SevenNet-l3i5 (machine-learned potential) predicts that iron nickel boride (Fe2NiB) (I-4) (+1.5% biaxial strain in the (001) plane) has a volume per atom of 10 A^3/atom.
PBEsol predicts that sodium indium telluride (NaInTe2) (I4/mcm) has a volume per atom of 30 A^3/atom. In the lab, it shows a volume of 31.53 Å³/atom (diffraction).
MACE-MPA-0 (machine-learned potential) predicts that In2O3 (Pbcn) has a volume per atom of 13 A^3/atom. Experiment gives In2O3 (R-3c) a volume of 12.61 Å³/atom (diffraction).
PBEsol gives gold germanide (Au3Ge) (Fm-3m) (at 5 GPa) a volume per atom of 17 A^3/atom.
PET-MAD-S 1.6 (machine-learned potential) predicts that Li2TiMoO6 (P4/mmm) (at 20 GPa) has a volume per atom of 10 A^3/atom.
EDIP (force field) gives 3C-SiC (F-43m) (-1.5% biaxial strain in the (111) plane) a volume per atom of 10 A^3/atom. In the lab, unstrained SiC (F-43m) shows a volume of 10.35 Å³/atom (diffraction).
PBE+D4 predicts that CaF2 (P42/mnm) has a volume per atom of 16 A^3/atom. In experiments on CaF2 (Fm-3m), the volume is 13.58 Å³/atom (diffraction).
LDA gives half-Heusler ZrCoBi (+0.75% uniaxial strain along [110]) a volume per atom of 19 A^3/atom.
PBE predicts that WRu2Co (P4/mmm) has a volume per atom of 13 A^3/atom.
LDA gives niobium tungsten molybdenum sulfide (NbWMo2S8) (P-6m2) (at 1.5 GPa) a volume per atom of 17 A^3/atom.
MACE-MPA-0 (machine-learned potential) gives hafnium zirconium titanium selenide (HfZrTi2Se8) (Pmm2) a volume per atom of 26 A^3/atom.
r2SCAN gives Ba3ZrTi2Se9 (P4mm) a volume per atom of 27 A^3/atom.
GFN1-xTB (tight binding) gives Ga6AlP3As4 (R3m) a volume per atom of 23 A^3/atom.
PET-OMat-S (machine-learned potential) predicts that TaNbC2 (R-3m) has a volume per atom of 11 A^3/atom.
r2SCAN gives Ti3VC2N2 (R3m) (-3% biaxial strain in the (0001) plane) a volume per atom of 9 A^3/atom.
PBEsol gives B20 RuSi a volume per atom of 13 A^3/atom.
PBE predicts that Sr6CN2Te (P4/mmm) has a volume per atom of 27 A^3/atom.
PBEsol gives lead germanide (PbGe) (P63mc) a volume per atom of 31 A^3/atom.
LDA gives InB7N8 (Amm2) (at 4 GPa) a volume per atom of 9 A^3/atom.
PBEsol predicts that intermetallic TaNbMo6 (P4/mmm) has a volume per atom of 16 A^3/atom.
non-SCC DFTB (tight binding) gives SiO2 (Pna21) (+1.2% uniaxial strain along [010]) a volume per atom of 14 A^3/atom. Measurements on unstrained SiO2 (P3221) find a volume of 12.56 Å³/atom (diffraction).
PET-MAD-S 1.6 (machine-learned potential) gives gallium aluminum nitride (Ga5AlN6) (Cm) a volume per atom of 11 A^3/atom.
GFN1-xTB (tight binding) predicts that AlB5N6 (R32) has a volume per atom of 10 A^3/atom.
PET-OMat-S (machine-learned potential) predicts that scandium indium nitride (Sc4InN5) (C2/m) (+1% uniaxial strain along [100]) has a volume per atom of 12 A^3/atom.